Calculated properties

Task: estimate the r2SCAN+rVV10 result for double perovskite EuBa2SbO6.
Answer: volume per atom 15.3 Å³ per atom
In the lab, it shows a volume of 15.29 Å³/atom (diffraction).

Task: estimate the r2SCAN result for cerussite (PbCO3).
Answer: heat of formation -1.49 eV per atom
Experimentally, it has a formation enthalpy of -699.1 kJ/mol, or -1.449 eV/atom (orthorhombic, 298 K).